## BeHg3S2Se2 in Fmm2, -1% equibiaxial strain in (001)
DFT-HSE06 results
remark: without LO-TO splitting
highest Γ-point phonon frequency: 517 1/cm

## TaAs in I41md, +1.5% strain applied along the [001] axis
DFT-r2SCAN results
remark: without LO-TO splitting
highest Γ-point phonon frequency: 254 1/cm
observed: unstrained TaAs (non-centrosymmetric body-centred tetragonal, I41md): highest zone-centre phonon 260.9 cm⁻¹ (single crystal, 300 K, polarized Raman scattering)

## MgCd2Zn4O7 in Cm, +1% biaxial strain in the (001) plane, other dimensions held
DFT-PBEsol results
remark: without LO-TO splitting
highest Γ-point phonon frequency: 518 1/cm

## Cd4HgS3Te2 in R3m, +2.25% shear, axes [11-20] and [1-100]
PET-OMat-S (machine-learned potential) results
remark: without LO-TO splitting
highest Γ-point phonon frequency: 270 1/cm

## CaGeF4 in Amm2
DFT-PBEsol results
remark: without LO-TO splitting
highest Γ-point phonon frequency: 380 1/cm

## HgZnSeS in Cc, +1.2% strain applied along the [010] axis
MACE-MPA-0 (machine-learned potential) results
remark: without LO-TO splitting
highest Γ-point phonon frequency: 268 1/cm

## Cl in Fmmm, at 2 GPa
rev-vdW-DF2 results
remark: without LO-TO splitting
highest Γ-point phonon frequency: 464 1/cm
observed: Cl (Cmce) at ambient pressure: highest zone-centre phonon 539 cm⁻¹ (Raman spectroscopy)

## Ti3PdAg2 in P4/mmm
DFT-PBEsol results
remark: without LO-TO splitting
highest Γ-point phonon frequency: 244 1/cm